First-principles data

Compound; System; Theory; Calculated energy gap [eV]; experiment
2H-Si; +1.5% uniaxial strain along [11-20]; HSE06; 0.76; unstrained Si (4-layer polytype, P63/mmc): band gap 1.2 eV (optical transmission)
zincblende ZnS; at 6 GPa; B3LYP; 3.95; ZnS (sphalerite, F-43m) at ambient pressure: band gap 3.6 eV (at Γ)
2H-AlN; +2.4% uniaxial strain along [1-100], other dimensions held; PBEsol0; 5.92; unstrained AlN (2H, P63mc): band gap 6.2 eV (direct)